First-principles data

| Formula | Symmetry | System | measured | Theory | Remark | Result |
|---|---|---|---|---|---|---|
| Bi1 Ho1 O3 | R3c | - | - | a switching path (energies and Berry phases in r²SCAN) | - | intrinsic coercive field 18.7 MV/cm |
| Bi1 Ca1 Cl6 K1 | P21 | - | - | HSE06 hybrid DFT | - | calculated Eg^dir 5.03 eV; theoretical density 2.91 g/cc; energy relative to the most stable decomposition products 37 meV atom⁻¹ |
| MgZn2-type TiZn2 | - | (11-22) facet | - | r2SCAN meta-GGA | - | electron work function 4.21 eV |
| In1 Ni3 | Pm-3m | (111) facet | - | r2SCAN meta-GGA | - | specific surface energy 1.44 J/m2 |
| scheelite-type CaZnF4 | - | - | - | r²SCAN+rVV10 | - | low-frequency dielectric constant 13.4 |
| Se1 Ta2 | P4/nmm | - | - | r²SCAN, from the optical spectrum | - | free-carrier plasma energy 2.81 eV |
| Sc5Hf3N8 | R-3m | - | - | the Boltzmann equation for a metal (on r²SCAN's electron-phonon coupling, with PBEsol's spin-orbit correction) | - | electron MFP at 300 K (r²SCAN, incl. SOC correction if any) 12.8 nm; ρph(300 K) from r2SCAN with any SOC correction 10.23 μΩ cm; ρ(300 K) for 8 nm × 8 nm wire (r2SCAN, SOC-corrected where applicable) 26.9 μΩ cm; electron transport relaxation time τtr at 300 K (Drude model, r2SCAN, incl. any SOC correction) 13.1 fs; ratio of worst-direction to best-direction resistivity in r2SCAN, after any SOC correction 1.01; electrical resistivity due to phonon scattering at 300 K in the direction of highest conductivity (r²SCAN plus any spin-orbit coupling correction) 10.21 μΩ cm |
| Ca1 La1 Mn1 O6 W1 | Pc | - | - | r²SCAN+U | - | largest atom-resolved magnetic moment 4.16 μB; net magnetization 0.00 T; magnetic energy difference ΔE = E_other − EFM (lowest-energy other order) -27.7 meV per magnetic atom |
| La1 Se2 Tl1 | R-3m | (0001) facet | - | r2SCAN meta-GGA | may be polar | specific surface energy 0.68 J/m2 |
| N1 Zn1 Zr3 | Cmcm | (010) facet | - | r2SCAN meta-GGA | - | electron work function 3.91 eV |
| Ac1 Mg1 | Pm-3m | - | - | r2SCAN meta-GGA | - | net magnetization 0.00 μB/atom |
| Au3 Sb4 Y3 | I-43d | - | - | Boltzmann equation in r²SCAN | - | wave-like tunneling fraction of the lattice thermal conductivity at 300 K from the Boltzmann transport equation with r2SCAN 9.65 %; ratio of maximum to minimum directional lattice thermal conductivity at 300 K from the Boltzmann transport equation with the r2SCAN functional 1.00; lattice thermal conductivity along the least conductive direction at 300 K (BTE, r2SCAN) 1.37 W/mK; average relative linewidth ⟨Γ/ω⟩ at 300 K from the r2SCAN phonon Boltzmann equation 1.74 %; lattice thermal conductivity (κxx + κyy + κzz)/3 at 300 K in r2SCAN 1.37 W/mK |
| Cu2 Ge1 S4 Sr1 | P3221 | - | - | TASK | - | calculated Eg^dir − Eg (TASK) 0.24 eV |
| Br2 Ho2 Pt1 | R-3m | - | - | r2SCAN meta-GGA | - | daylight transmittance at a film thickness of 10 nm 78 %; plasmonic quality factor −ε1/ε2 at 633 nm 0.00; optical reflectance for 633 nm light 29 %; ΔR between polarizations at 633 nm 6 points |
| Hg1 S8 Ti5 | C2/m | - | - | r²SCAN+rVV10 | - | K0 63 GPa |
| Na5Ca2 | I4/mmm | (001) surface | - | r2SCAN meta-GGA | - | specific surface energy 0.21 J/m2 |
| B1 K1 Mg1 O3 | P213 | - | - | HSE06 hybrid DFT | - | calculated E_gap 6.23 eV |
| wolframite-type ScTaO4 | P2/c | - | - | AMSET without the carriers' screening of phonons (r²SCAN's bands fitted to HSE06's, with spin-orbit coupling) | - | POP share of the total hole scattering rate at 600 K (pure crystal) 94 %; best-to-worst-axis S²σ ratio at 600 K from AMSET, at the hole concentration that maximises the best-axis S²σ 1.7; maximum p-type power factor along the best axis at 600 K from AMSET 5.5 μW/(cm K²); AMSET electrical conductivity at 600 K for a hole concentration of 10¹⁹ cm⁻³ 1 S/cm; hole mobility at p = 10¹⁹ cm⁻³ and 600 K (AMSET) 1 cm²/Vs |
| ordered Mg0.25Cd0.5Zn0.25Te | I-4 | - | - | DD-RSH-CAM with spin-orbit coupling | - | calculated E_gap 2.25 eV |
| Cu1 Sb3 Sn2 | Cc | (11-1) facet | - | r2SCAN meta-GGA | - | specific surface energy 0.50 J/m2 |
| Hf2InC MAX phase | P63/mmc | - | density = 11.57 g/cm³ (theoretical density from lattice parameters) | r2SCAN meta-GGA | - | theoretical density 11.44 g/cc; energy relative to the most stable decomposition products -37 meV atom⁻¹; cohesive energy 6.55 eV atom⁻¹; total DOS at the Fermi energy 0.23 per eV per atom |
| Bi1 I1 O2 Sr1 | Cmcm | - | - | r²SCAN+rVV10 | - | E_f -2.06 eV atom⁻¹ |
| gallium(II) sulfide | R-3m | - | - | DD-r²SCANH with spin-orbit coupling | - | offset of the lowest direct gap above the band gap computed with DD-r²SCANH 0.21 eV |
| cobalt dititanate | Cmcm | (023) facet | - | DFT (PBEsol) | - | ionisation energy 4.84 eV |
| Al1 Ga2 N3 | Cmc21 | - | - | r2SCAN meta-GGA | - | theoretical density 5.21 g/cc; energy relative to the most stable decomposition products 1 meV atom⁻¹; cohesive energy 4.90 eV atom⁻¹ |
| Dy1 Tl7 | Fm-3m | - | - | r²SCAN, for the best-conducting or the mean polarisation | - | lowest plasmon energy for the most conductive or the average polarisation 10.48 eV |
| CuMg2GaS4 | I-42m | - | - | B3LYP | - | low-frequency dielectric constant 7.6 |
| MgScO(BO3) | Pnma | gap: G0W0, wavelength: 589, thickness: 500 | - | r²SCAN with independent particles and G0W0's gap, at 589 nm | - | refractive index at 589 nm (for photon energies below the direct gap) 1.72; refractive-index anisotropy Δn at 589 nm (when below the direct energy gap) 0.015 |
| ordered Cd0.25Zn0.75O | P3m1 | - | Cd0.25Zn0.75O (alloy, P63mc): band gap = 2.46 eV (film, near-band-edge luminescence) | HSE06 hybrid DFT | - | calculated Eg^dir 1.70 eV; bandgap calculated with spin–orbit coupling (SOC) 1.70 eV |
| changchengite (BiIrS) | - | (210) facet | - | r2SCAN meta-GGA | - | specific surface energy 0.99 J/m2 |
| Hf2 Pd1 | I4/mmm | - | - | r²SCAN+rVV10 | - | E_f -0.52 eV atom⁻¹ |
| D019 Ti3In | - | (30-31) facet | - | r²SCAN+rVV10 | - | electron work function 4.28 eV |